Crystal, Symmetry, experimental value, Theory, Bulk modulus [GPa]
orthorhombic Ta5VC3N3, #44, -, PET-OMat-S (machine-learned potential), 281
trigonal MgSiN2, #156, MgSiN2 (Pna21): bulk modulus = 184 GPa (powder), PET-OMat-S+D3(BJ) (machine-learned potential), 157
monoclinic CoNi3SiGe3, #6, -, MACE-MPA-0 (machine-learned potential), 143
Zn4HgTe5, Imm2, -, LDA, 53